First-principles data

LiC (010) surface (Immm, #71), 4.8 Å film by GGA-PBE (remark: doubtful: it includes the strain energy of another functional's geometry) -> E_surf 0.9 J/m²
PdPt2IrSi4 (Pm, #6) by r²SCAN -> DOS within ~0.4 eV of E_F 0.217 states/eV per atom
Mo2W3 (100) surface (C2/m, #12), 7.0 Å film by GGA-PBEsol -> E_surf 3.8 J/m²
Ti2CaSrO6 (Fm-3m, #225) by PBEsol+U (remark: doubtful: the cell and its end members may not have kept one structure) -> ΔE_mix vs. Pm-3m SrTiO3 and Pm-3m CaTiO3 2.347 meV/atom
Al4ZnPd (I222, #23), point defect Mg_Zn, under -1.2% of biaxial strain in the (100) plane, 1 in 4 by GGA-PBE -> a-axis lattice constant 4.961 Å, cell parameter along the b axis 6.162 Å, c-axis length 6.373 Å, doped-site bond distance d_avg, averaged over the 10 nearest neighbours 2.705 Å, atomic volume change ΔΩ/Ω_0 1.205 %
rutile HfO2 (100) surface (P42/mnm, #136), 7.2 Å film by LDA -> CBM depth below vacuum 4.1 eV [experimental value: HfO2 (phase not stated): electron affinity = 2.5 eV]
InAlCoMn (Imma, #74) by GGA-PBEsol -> magnetic moment 0.6 μB/atom
WO2Br2 (Pmma, #51), sheet, 2 layers by rev-vdW-DF2 -> ⟨d_NN⟩ 2.086 Å, vertical height h between the lowest and highest atoms 13.50 Å, average interlayer spacing 8.564 Å
In6PAs5 (C222, #21) by LDA -> a-axis lattice constant 5.981 Å, cell parameter along the b axis 17.94 Å, c-axis length 5.983 Å
HfNbC2 (P4/mmm), (110) surface, 4.6 Å film by GGA-PBE -> ⟨d_NN⟩ 2.198 Å, slab thickness between the outermost nuclei 2.289 Å, minimum nearest-neighbour distance 2.142 Å
CoMo2S4 (001) surface (C2/m, #12), 10.8 Å film by r²SCAN -> DOS within ~0.2 eV of E_F 0.716 states/eV per atom
rutile TiO2 (P42/mnm), (100) surface, 7.0 Å film by WC -> E_vac − E_VBM 7.8 eV [experimental value: TiO2 (P42/mnm): ionisation energy = 7.67 eV (single crystal, (110) face, UPS work function plus XPS valence-band edge)]
Au3Ag3In2 (P2), neutral Ag vacancy (site 1 of 3), 32-atom cell, from the pure elements by r²SCAN+D3(BJ) (remark: doubtful: it includes the strain energy of another functional's geometry) -> defect formation energy 0.6 eV
Zn6Cd3Mg3Se4S8 (Cm, #8) by GGA-PBEsol -> volume 22 Å3/atom
AlNaK2AsP (Ima2, #46) by GGA-PBEsol -> hole eff. mass (directional harmonic avg.) 2.284 m0
PbCdLa3Ca3 (R-3m, #166) by GGA-PBEsol -> volumetric mass density 5.686 g/cm^3, ⟨d_NN⟩ 3.476 Å, a-axis lattice constant 6.953 Å, c-axis length 17.92 Å, average distance d_avg from Pb to the 12 nearest atoms 3.538 Å, average distance d_avg from Cd to the 12 nearest atoms 3.538 Å
Pt3Ir (P4/mmm, #123) by optB88-vdW -> DOS within ~0.2 eV of E_F 1.678 states/eV per atom
Al8Te2Se3S3 (Cm), sheet, 1 layer by HSE06@PBE (remark: doubtful) -> CBM depth below vacuum 3.5 eV
NbTi3Si4 (Pmmm), neutral Ti-on-Si antisite (site 1 of 2), 32-atom cell by GGA-PBEsol -> DOS within ~0.4 eV of E_F 0.692 states/eV per atom
SnZnNa2O4 (010) surface (C2/m, #12), 7.9 Å film by PBEsol+D3 (remark: doubtful: it includes the strain energy of another functional's geometry) -> E_surf 1.8 J/m²
InSc3YN5 (Cm, #8), neutral point defect V_Sc (site 1 of 3), 30-atom cell by GGA-PBEsol -> total magnetic moment per cell 0.904 μB, maximum site-projected spin moment 0.110 μB
CdPb3S4 (11-20) surface (R-3m, #166), 10.4 Å film by PET-OMat-S (machine-learned potential) -> E_surf 0.3 J/m²
Lu2SeS (P4/mmm, #123) by PBEsol+D3(BJ) -> DOS within ~0.4 eV of E_F 0.428 states/eV per atom
NbTaN2 (Cm, #8) by GGA-PBE -> DOS within ~0.4 eV of E_F 0.090 states/eV per atom
CuAl2-type In2Ag, neutral point defect In_i, 24-atom cell, Ag-rich by GGA-PBE -> defect formation energy 1.3 eV
HfSiC2 (P3m1, #156) by GGA-PBEsol -> elastic-constant Debye temperature T_D 414.3 K
Ga6N5P (Cm, #8), point defect Se_N (site 3 of 5), 1 in 10 by r²SCAN+D3(BJ) -> substitution energy 2.4 eV
CuNaSe (Cmme, #67), neutral point defect V_Se, under +0.8% of biaxial strain in the (110) plane, 24-atom cell by GGA-PBE -> mean radial shift ⟨Δr⟩ of the defect's first neighbours (negative if inward) -0.286 Å, maximum atomic displacement in the host lattice 1.202 Å
Cu (110) surface (Fm-3m, #225), 6.3 Å film by revPBE (remark: doubtful) -> DOS within ~0.2 eV of E_F 0.359 states/eV per atom
Hf2AgLaO6 (Pmn21, #31) by HSEsol -> calculated largest gap near E_F 4.227 eV, calculated gap between the highest occupied and lowest unoccupied levels 4.227 eV
GeSi3O8 (Immm, #71), point defect Bi_Ge, 1 in 4 by r²SCAN -> maximum site-projected spin moment 0.152 μB
LiOH (P4/nmm, #129), sheet, 2 layers by PBE+D3(BJ) -> E_vac − E_VBM 5.0 eV